How well do first-principles methods describe CdI2-type FeBr2?

Volume: calculated: DFT (LDA) 22.46 Å³/atom; rVV10 25.03 Å³/atom; rev-vdW-DF2 24.21 Å³/atom; vdW-DF 27.22 Å³/atom; DFT-PBE 28.9 Å³/atom; r2SCAN+rVV10 24.6 Å³/atom | lab: 25.63 Å³/atom (293 K, diffraction)
Lattice constant a: calculated: r2SCAN+rVV10 3.701 Å; rVV10 3.747 Å; rev-vdW-DF2 3.674 Å | lab: 3.776 Å (CdI2-type); 3.75 Å (CdI2 type)